At the r²SCAN level, CdCrF6 [R-3] shows a cell volume per atom of 13.3 Å^3/atom. When CdCrF6 (R-3) is measured, the volume is 13.42 Å³/atom (diffraction).
At the HSE12s level, trigonal PtAg2CuIn2 [P3m1, #156] shows a D(E) averaged from about 0.2 eV below to about 0.2 eV above EF of 0.218 states/eV per atom.
According to PET-OMAD-S (machine-learned potential), CdLaCuAsP [Cm] has a compression modulus of 63 GPa.
According to GGA-PBEsol, tetragonal Tl2TeCl4Br2 [I4/mmm, #139] has a min. optical phonon freq. at Γ (imag. as negative) of -51.78 cm-1, an average ε∞ of 4.973 and a zero-frequency electronic refractive index (directional average) of 2.230.
At the PBEsol+U+SOC level, tetragonal YRhP [I41md, #109] shows a D(E) averaged from about 0.2 eV below to about 0.2 eV above EF of 0.491 states/eV per atom.
At the HSE level, rhombohedral SrPdF6 [R-3, #148] shows a compression modulus of 9 GPa.
According to LDA, rhombohedral lanthanum ferrite [R-3c, #167] (under uniaxial strain of -2% in the [11-20] direction) has a net spin moment of 0.78 Bohr magnetons per atom. When unstrained LaFeO3 (orthorhombic perovskite, Pnma) is measured, the saturation moment per atom is 0.0088 μB (single crystal, in a saturating field, weak ferromagnetic moment of canted antiferromagnet).
According to MACE-MPA-0 (machine-learned potential), tetragonal Hf4Fe3Ir [P4/mmm, #123] has a cell volume per atom of 15.9 Å^3/atom.
At the r²SCAN level, tetragonal Ce2Co2SiGeH2 [P4mm, #99] shows a ΔHf of -0.66 eV atom⁻¹.
According to HSE06@PBE, Cd4SSeTe2 [Amm2] has a calculated bandgap energy of 1.21 eV.
According to vdW-DF-cx, rhombohedral BaLa2Ir [R-3m, #166] ((0001)-plane biaxial strain: +0.5%) has a calculated bandgap energy of 0.00 eV.
At the r²SCAN level, monoclinic Ta4VW [C2/m, #12] ([010], [001] shear strain component = +1.5%) shows a D(E) averaged from about 0.2 eV below to about 0.2 eV above EF of 1.187 states/eV per atom, an energy relative to the unstrained structure of 0.990 meV/atom and a shear stress of 1.051 GPa.
According to HSE, Ag2HgSnS2Se2 [Fmm2] has an absorption edge at α = 10 μm⁻¹ of 1.968 eV, a R at 589 nm of 27.08 %, a RI at 589 nm of 3.043, a RI at 193 nm of 2.281 and a k (193 nm) of 1.359.
According to GGA-PBEsol, trigonal InGaAs2 [P3m1, #156] ((10-10)-plane biaxial strain: +1.6%) has a cell volume per atom of 26.0 Å^3/atom.
According to PET-OMat-S (machine-learned potential), monoclinic Ru2NiCu5 [C2/m, #12] (at 10 GPa) has a cell volume per atom of 11.8 Å^3/atom.
At the MACE-MPA-0 (machine-learned potential) level, hexagonal ZnNi5 [P-62m, #189] shows a min. optical phonon freq. at Γ (imag. as negative) of 124.9 cm-1.